Simulation summary

NbMoO5 (space group Amm2) was studied in CHGNet 0.3.0 (machine-learned potential), where its volume equals 14 Å³/atom.
GaAl2N3 (space group P3m1) was studied in GGA-PBE, where its volume equals 11 Å³/atom.
Al2GaNP2 (space group P3m1) was studied in GGA-PBE, where its calculated band gap equals 0.0 eV.
M'-LuTaO4 (space group P2/c) was studied in GGA-PBEsol, where its calculated smallest direct gap equals 4.318 eV.
WRu2Co3 (space group P3m1) was studied in MACE-MPA-0 (machine-learned potential), where its volume equals 13 Å³/atom.
Within revPBE, Ni2CoSn (space group F-43m) (remark: not the ground state) is found to have a net magnetic moment of 0.4 μB/atom.
InGaSeTe (space group P-6m2) (ε_[11-20] = +1.2%, uniaxial) was studied in PBE+D3(BJ), where its lattice constant c equals 16.63 Å, its density equals 5.457 g/cm³, its mean distance to the nearest neighbour equals 2.647 Å, its shortest distance from Se to its first shell of neighbours equals 2.558 Å, its longest distance from Se to its first shell of neighbours equals 2.571 Å and its mean transverse strain equals -0.301 %.
LaYGa2O6 (space group R32) (at p = 10 GPa) was studied in LDA, where its mean electron effective mass equals 0.53 m_e.
Within RPBE, AgIn (space group P-6m2) (ε_[11-20] = +2.25%, uniaxial) is found to have a lowest optical phonon at the zone centre (negative if imaginary) of 59.50 cm⁻¹.
NdS (space group Fm-3m) (+1.2% uniaxial strain along [001]) was studied in GGA-PBE (remark: without LO-TO splitting), where its highest zone-center phonon frequency equals 242 cm-1.
Within GGA-PBEsol, a two-dimensional crystal of SnGeBi4Te8 is found to have a calculated smallest direct gap of 0.975 eV.
FeCoB (space group Ima2) (+1.5% biaxial strain in the (001) plane) was studied in MACE-MPA-0 (machine-learned potential), where its volume equals 9 Å³/atom.
Within PET-OMat-S (machine-learned potential), Ag3CuNi2Sn2 (space group Amm2) is found to have a lowest optical phonon at the zone centre (negative if imaginary) of 58.26 cm⁻¹.
Within GGA-PBE, orthorhombic MnCoSi (space group Pnma) is found to have a volume of 12 Å³/atom. Experiment gives it a volume of 12.34 Å³/atom (diffraction).
Ir2Si (space group P63/mmc) (on the lattice of Ni2Si) was studied in LDA, where its density of states within about 0.2 eV of the Fermi level equals 0.337 states/eV per atom.
NaLaSn2O6 (space group I-42m) (-2% biaxial strain parallel to (110)) was studied in PBE+D3, where its calculated band gap equals 2.1 eV.
Within revTPSS, Pt4AgAuIn2 (space group P4/mmm) (remark: doubtful: it includes the strain energy of another functional's geometry) is found to have a formation energy of -0.3 eV/atom.
Within LDA, beta-Si3N4 (space group P63/m) (started as P63/m) is found to have a bulk modulus of 246 GPa. Experiment gives Si3N4 (P63/m) a bulk modulus of 234 GPa (β, ceramic, hot-pressed, textured).
OII-HfO2 (+2% biaxial (010) strain at constant perpendicular cell length) was studied in HSE06@PBE, where its calculated band gap equals 5.0 eV. Experimentally, unstrained HfO2 (phase not stated) has a band gap of 5.8 eV (approximate).
Co6TiSiGe5 (space group P6mm) (ε_[0001] = -0.75%, uniaxial) was studied in MACE-MPA-0 (machine-learned potential), where its energy relative to the unstrained cell equals 0.756 meV/atom and its uniaxial stress, positive in tension equals -2.531 GPa.
GeSn5 (space group P3m1) was studied in GGA-PBE, where its density of states within about 0.2 eV of the Fermi level equals 0.088 states/eV per atom.
ordered AlSb0.25As0.75 (space group P3m1) (in the Ga4SbAs3 lattice) was studied in GGA-PBEsol, where its mean distance to the nearest neighbour equals 2.488 Å and its mean distance from the Al site to its 4 nearest neighbours equals 2.514 Å.
Within MACE-MPA-0+D3(BJ) (machine-learned potential), HfZrO4 (space group Cmmm) is found to have a volume of 13 Å³/atom.
BaGa2Si2O8 (space group P-3) was studied in GGA-PBE (remark: doubtful), where its hole mass (harmonic mean over directions) equals 8.001 m_e.